[optB88-vdW] CdAg in Pm-3m: C44 = 42.44 GPa, Poisson's ratio (Voigt–Reuss–Hill average) = 0.408
[DFT (PBEsol)] Zr3Ga2 in P4/mbm, +1.5% shear strain between [100] and [001]: electronic DOS in a window of about ±0.2 eV centered on the Fermi energy = 1.077 states/eV per atom, strain energy = 1.210 meV atom⁻¹, shear stress τ = 1.339 GPa
[DFT-LDA] AuGd in Pm-3m: atomic volume = 22.3 Å^3/atom; vs experiment: volume 23.19 Å³/atom (diffraction)
[DFT (PBE)] AlIn3O6 in R3: conduction-band effective mass = 0.21 m0
[PBE0] GeSi2Sn in Pmm2, shear strain of +4.5% between the [100] and [001] directions: theoretical lowest direct bandgap = 1.475 eV
[DFT (PBE)] corundum (aluminium oxide): atomic volume = 8.8 Å^3/atom; vs experiment: volume 8.50 Å³/atom (diffraction)
[WC] Ag3Al5 in P4/mmm, (001)-plane biaxial strain: +1%: electronic DOS in a window of about ±0.2 eV centered on the Fermi energy = 0.337 states/eV per atom
[DFT (PBE)] Se4TeZn5 in I-4m2, (100)-plane biaxial strain: -1%: strain energy = 1.770 meV atom⁻¹, mean biaxial stress (tension positive) = -1.059 GPa
[MACE-MPA-0 (machine-learned potential)] ScAl3N4 in Cm: atomic volume = 11.6 Å^3/atom
[MACE-MPA-0 (machine-learned potential)] CoNbTe2, 2D sheet, under an in-plane biaxial strain of +1%: strain energy = 2.088 meV atom⁻¹, average in-plane stress (tensile positive) = 1.018 N/m
[DFT (PBEsol)] Mn2SSe in P-6m2: theoretical energy band gap = 0.00 eV
[AM05] GeSc3Sn in Pm-3m: electronic DOS in a window of about ±0.2 eV centered on the Fermi energy = 0.573 states/eV per atom
[DFT (PBEsol)] Sb2SeTe2, 2D sheet, under an in-plane biaxial strain of -1.5%: theoretical energy band gap = 0.86 eV
[DFT-LDA] C2GeSi in P-6m2, (0001)-plane biaxial strain: -0.75%: theoretical lowest direct bandgap = 1.618 eV
[r2SCAN+rVV10] CaNb2O9Sr3 in P-3m1: formation energy from the elements = -3.24 eV atom⁻¹
[DFT (PBEsol)] CdHgSTe in P4/mmm, under an applied pressure of 1.5 GPa: lattice parameter a = 4.019 angstrom, c-axis lattice parameter = 5.790 angstrom, ρ = 8.393 g/cm^3, average distance from each atom to its closest neighbor = 2.842 angstrom, smallest first-neighbour distance of mercury = 2.842 angstrom, distance from Hg to its farthest first-shell neighbor = 2.895 angstrom
[DFT (PBE)] HfSiO4 in C2: mean Hf-site bond distance (CN = 4) = 1.952 angstrom
[DFT (PBE)] Cr5Ga9Y2 in I4/mmm: lattice parameter a = 6.209 angstrom, c-axis lattice parameter = 13.50 angstrom
[MACE-MPA-0 (machine-learned potential)] Ga3PAsSb in Cm: formation energy from the elements = -0.30 eV atom⁻¹
[r2SCAN meta-GGA] CdS2Zn in R3m (remark: without LO-TO splitting): highest-frequency Γ mode without LO–TO splitting = 338 cm-1
[r2SCAN meta-GGA] γ-CuTi: electronic DOS in a window of about ±0.2 eV centered on the Fermi energy = 0.582 states/eV per atom, mean Fermi speed = 3.925 10⁵ m/s
[GFN1-xTB (tight binding)] diamond-cubic germanium: VRH shear modulus G = 33.75 GPa, Young's modulus (Voigt–Reuss–Hill average) = 87.14 GPa, C11 = 104.9 GPa, C12 = 51.69 GPa, C44 = 39.58 GPa, Poisson's ratio (Voigt–Reuss–Hill average) = 0.291; vs experiment: shear modulus 56.4 GPa (treated as isotropic solid), Young's modulus 141 GPa (single crystal), C11 128.9 GPa (single crystal, 300 K), C12 47.9 GPa (diamond, single crystal), C44 67.1 GPa (single crystal, 298 K), Poisson's ratio 0.278 (diamond cubic, 125 to 375 K)
[WC+SOC] zinc silicon nitride in R3m: conduction-band effective mass = 0.22 m0
[PBE+U] FeInO3 in R3c, magnetic moments reversed on every other (0001) plane: net magnetic moment μ = 0.00 μB/atom